r2SCAN run on rhombohedral BaSrBiAt (space group R3m, no. 160) finished: average volume per atom = 45.8 Å³/atom
PET-OMat-S (machine-learned potential) run on monoclinic rhodium aluminum gallium germanide Rh4AlGa3Ge2 (space group Cm, no. 8) finished: average volume per atom = 16.0 Å³/atom
PBEsol run on rhombohedral intermetallic CoCuAl5 (space group R3m, no. 160) finished: average volume per atom = 14.1 Å³/atom
PET-OMat-S (machine-learned potential) run on monoclinic zirconium titanium nitride Zr5TiN (space group Cm, no. 8) finished: average volume per atom = 19.8 Å³/atom
HSE06+D3(BJ) run on 1T-niobium(IV) selenide (space group P-3m1, no. 164) finished: average volume per atom = 19.9 Å³/atom; vs measured: NbSe2 (P-6m2): volume 21.56 Å³/atom (diffraction)
PBEsol run on monoclinic zirconium niobium carbide Zr5NbC6 (space group C2/m, no. 12) finished: average volume per atom = 12.4 Å³/atom
MACE-MPA-0 (machine-learned potential) run on monoclinic iron tantalum niobium oxide FeTaNbO6 (space group Cm, no. 8) finished: average volume per atom = 13.0 Å³/atom
PBEsol run on tetragonal BaSrCa4P2Sb2 (space group I4mm, no. 107) finished: average volume per atom = 35.3 Å³/atom
PET-OMat-S (machine-learned potential) run on Pt3Sn4 (space group C2/m) finished: average volume per atom = 21.5 Å³/atom
r2SCAN run on rhombohedral lithium osmium fluoride LiOsF6 (space group R-3, no. 148) finished: average volume per atom = 12.5 Å³/atom
PBEsol run on orthorhombic hafnium zirconate (space group Pmn21, no. 31) finished: average volume per atom = 9.8 Å³/atom
MACE-MPA-0 (machine-learned potential) run on tetragonal intermetallic TaPd (space group P4/mmm, no. 123) finished: average volume per atom = 16.3 Å³/atom
PBEsol run on Y3PtIn3Sn2 (space group P-62m) finished: average volume per atom = 23.6 Å³/atom
PBEsol run on CsCl-type LaAg finished: average volume per atom = 26.4 Å³/atom; vs measured: volume 26.58 Å³/atom (diffraction)
HISS run on monoclinic barium hafnium phosphide BaHfP2 (space group C2/m, no. 12) finished: average volume per atom = 24.5 Å³/atom
PET-MAD-S 1.6 (machine-learned potential) run on tetragonal intermetallic W4Mo5 (space group I4/mmm, no. 139) finished: average volume per atom = 15.9 Å³/atom
B3LYP run on rhombohedral aluminium sulphide (space group R-3c, no. 167) finished: average volume per atom = 17.6 Å³/atom
r2SCAN run on orthorhombic Ti2VSi2Ge (space group Cmmm, no. 65) finished: average volume per atom = 14.3 Å³/atom
r2SCAN run on monoclinic intermetallic Mg2Au3AgHg3 (space group Cm, no. 8) finished: average volume per atom = 19.1 Å³/atom
r2SCAN run on tetragonal intermetallic Ta6PdRhPt4 (space group I4/mmm, no. 139) finished: average volume per atom = 16.0 Å³/atom
PBEsol run on orthorhombic calcium magnesium cobalt sulfide Ca4Mg3CoS8 (space group Fmm2, no. 42) (remark: doubtful) finished: average volume per atom = 20.1 Å³/atom
r2SCAN run on tetragonal intermetallic Ta3VCr2Co2 (space group I4mm, no. 107) finished: average volume per atom = 13.7 Å³/atom
PET-MAD-S 1.6 (machine-learned potential) run on rhombohedral intermetallic BaMg2Ag2Ga2 (space group R-3m, no. 166) finished: average volume per atom = 23.1 Å³/atom
PET-OMat-S+D3(BJ) (machine-learned potential) run on monoclinic AlGaGe2Se2 (space group P2/m, no. 10) finished: average volume per atom = 24.2 Å³/atom
HSE06+D3 run on rhombohedral cadmium diiodide (space group R-3m, no. 166) finished: average volume per atom = 37.2 Å³/atom; vs measured: volume 35.47 Å³/atom (diffraction)
r2SCAN run on orthorhombic Bi2Se2ICl (space group Pmn21, no. 31) finished: average volume per atom = 33.7 Å³/atom
PET-OMat-S (machine-learned potential) run on monoclinic In5GaAl4P6Sb4 (space group Cm, no. 8) finished: average volume per atom = 27.2 Å³/atom
PBEsol run on monoclinic Ta2Mo2WCrN6 (space group Cm, no. 8) finished: average volume per atom = 9.8 Å³/atom
PET-OMAD-S (machine-learned potential) run on monoclinic Cd4Zn2S3Te3 (space group Cm, no. 8) finished: average volume per atom = 27.0 Å³/atom
PET-OMat-S (machine-learned potential) run on monoclinic cobalt manganese sulfide CoMn2S4 (space group C2/m, no. 12) (remark: not the ground state) finished: average volume per atom = 14.0 Å³/atom
r2SCAN run on rhombohedral intermetallic Al9NiPt5 (space group R3, no. 146) finished: average volume per atom = 15.6 Å³/atom
r2SCAN run on monoclinic intermetallic Mg2Au9 (space group C2/m, no. 12) finished: average volume per atom = 17.4 Å³/atom